DFT results

(11-20) YAlO$_{3}$ surface (space group R-3c), 7.9-Å-thick slab
functional: DFT (LDA)
ionization potential: 6.73 eV

monoclinic CsH$_{2}$PO$_{4}$ (space group P2$_{1}$/m)
functional: MACE-MPA-0 (machine-learned potential)
mean atomic volume: 15.4 Å3/atom
lab value: volume = 14.67 Å³/atom (diffraction)

Ag$_{10}$NiPdSn$_{4}$ (space group Fmm2)
functional: PET-OMat-S (machine-learned potential)
max. Γ phonon freq. (computed cell): 155.3 1/cm
enthalpy of mixing ΔH$_{mix}$ from the Pmm2 end members Ag$_{5}$NiSn$_{2}$ and Ag$_{5}$PdSn$_{2}$: -0.425 meV atom⁻¹

(110) CsCl-type BeNi surface, 5.5-Å-thick slab
functional: r²SCAN+rVV10
average DOS within approximately ±0.2 eV of the Fermi level: 0.413 states/eV per atom